Computed values

1. La2BiO2 in I4/mmm, +2.25% shear strain between [001] and [100]: mBEEF theoretical electronic band gap 0.00 eV
2. Hf4ZrS5Se5 in P3m1: MS-PBEl theoretical electronic band gap 0.48 eV
3. RuSi in P2_1/c, on the lattice of CoSi: r2SCAN theoretical electronic band gap 0.00 eV; vs expt.: unstrained RuSi (P213): band gap = 0.31 eV (activated resistivity)
4. K2GaYO4 in P2/m: r²SCAN+rVV10 theoretical electronic band gap 3.22 eV